Calculated properties

Compound, Space group, Case, Method, Remark, Result, measured
3R-WS2, -, +3% biaxial strain in the (0001) plane, PET-OMat-S+D3(BJ) (machine-learned potential), -, "energy relative to the unstrained cell 25.17 meV/atom; mean in-plane stress, positive in tension 7.475 GPa", -
pseudocubic Si3P4, P-43m, -, MACE-MPA-0+D3(BJ) (machine-learned potential), -, energy of formation -0.14 eV per atom, -
Be2Sn2P3As, C2, -2.4% biaxial strain in the (001) plane, r²SCAN, doubtful, static permittivity 12.1, -
Cu2ZnSnSe4, "I-42m, #121", +2% biaxial strain in the (110) plane, PET-OMAD-S (machine-learned potential), -, "energy relative to the unstrained cell 6.133 meV/atom; mean in-plane stress, positive in tension 2.122 GPa", -
FeB-type ZrGe, -, -, HISS, -, density of states within about 0.2 eV of the Fermi level 0.171 states/eV per atom, -
Hf3S4Te2, "P-3m1, #164", -, N12, doubtful: it includes the strain energy of another functional's geometry, energy of formation -1.20 eV per atom, -
Zr2PdAl3, "R-3m, #166", -, GGA-PBEsol, -, density of states within about 0.2 eV of the Fermi level 1.016 states/eV per atom; shear modulus (Hill average) 76.97 GPa; Young's modulus (Hill average) 193.9 GPa; elastic constant C11 242.2 GPa; elastic constant C12 68.29 GPa; elastic constant C13 86.42 GPa, -
Cd3Hg3S2Se4, P-3m1, -, r²SCAN, -, density of states within about 0.4 eV of the Fermi level 0.316 states/eV per atom, -
Li2TlGaSe4, "I-4, #82", -, SOGGA, doubtful, mean electronic relative permittivity 7.072; long-wavelength refractive index (mean over directions) 2.659, -
PbCd2Se3, "Imm2, #44", -, TPSS, doubtful: it includes the strain energy of another functional's geometry, energy of formation -0.50 eV per atom, -
L10 ZnPt, P4/mmm, -, HSE12, -, volume 14.2 Å³ per atom, volume = 14.40 Å³/atom (diffraction)
In2SnBi2, "C2/m, #12", +1% biaxial strain in the (100) plane, MS-B86bl, -, "mean in-plane stress, positive in tension 0.522 GPa", -
α-As2Te3, "C2/m, #12", -1% biaxial strain in the (001) plane, SCAN+rVV10, -, volume 28.2 Å³ per atom, unstrained As2Te3 (C2/m): volume = 28.45 Å³/atom (diffraction)
InGa, P21/m, -, LDA, -, computed band gap 0.00 eV, -
Cd3Zn3SeTe5, "P3m1, #156", "+3% uniaxial strain along [0001], other dimensions held", r²SCAN, -, lowest optical phonon at the zone centre (negative if imaginary) 21.57 cm⁻¹, -
NaGaH4, "Cmcm, #63", -, optB88-vdW, -, energy of formation -0.15 eV per atom, -
YAg4Zn2, "I4/mmm, #139", -, HSE06, -, energy of formation -0.19 eV per atom, -
Co2FeAl, "P4/mmm, #123", -, r²SCAN, -, computed band gap 0.00 eV, -
CNH6F, "R3m, #160", +1% biaxial strain in the (0001) plane, LDA, -, computed band gap 6.07 eV, -
CdI2-type VI2, P-3m1, +3% uniaxial strain along [1-100], HSE06+BSE, -, binding energy of the lowest direct exciton 2.651 eV; energy of the lowest bright exciton 2.987 eV, -
CoB, "P63/mmc, #194", -, r²SCAN, -, density of states within about 0.2 eV of the Fermi level 0.183 states/eV per atom; mean Fermi velocity 5.499 10⁵ m/s; shear modulus (Hill average) 151.1 GPa; Young's modulus (Hill average) 388.4 GPa; elastic constant C11 490.0 GPa; elastic constant C12 200.0 GPa, -
MgZn3S2Te2, "Pm, #6", -, HISS+SOC, -, mean electron mass 0.19 electron masses, -
CaInVF6, "P312, #149", -, HSE06, -, computed band gap 3.46 eV, -
Ruddlesden–Popper Sr3Ti2O7, -, -, RS-DDH, -, computed band gap 3.85 eV, "band gap = 3.44 eV (powder, 295 K, diffuse reflectance)"
ZrAuGa, "F-43m, #216", -, GGA-PBEsol, -, energy of formation -0.59 eV per atom, -
Ti2RuZn, "P4/mmm, #123", -1% uniaxial strain along [001], HSE06, -, computed band gap 0.00 eV, -
LaYCN2O2, "P3m1, #156", -, r²SCAN, -, static permittivity 12.4, -
4H-ZnS, P63mc, +0.8% uniaxial strain along [0001], WC, -, "energy relative to the unstrained cell 0.521 meV/atom; uniaxial stress, positive in tension 1.043 GPa", -
Al2CO, "R-3m, #166", +1% biaxial strain in the (11-20) plane, r²SCAN, -, computed smallest direct gap 1.058 eV, -
Sr2Cu2Ag, "Immm, #71", -, PET-OMAD-S (machine-learned potential), -, energy of formation -0.07 eV per atom, -
K2Ca2PAs, "P4mm, #99", -, PET-OMat-S (machine-learned potential), -, shear modulus (Hill average) 10.66 GPa; Young's modulus (Hill average) 27.62 GPa; elastic constant C11 45.45 GPa; elastic constant C12 4.52 GPa; elastic constant C13 16.25 GPa; elastic constant C33 37.98 GPa, -
LaAgSeS, "P3m1, #156", -, HSE06, -, density 5.407 g/cm³; mean distance to the nearest neighbour 2.699 Å; lattice constant a 4.335 Å; lattice constant c 20.25 Å; mean distance from the La site to its 6 nearest neighbours 2.953 Å, -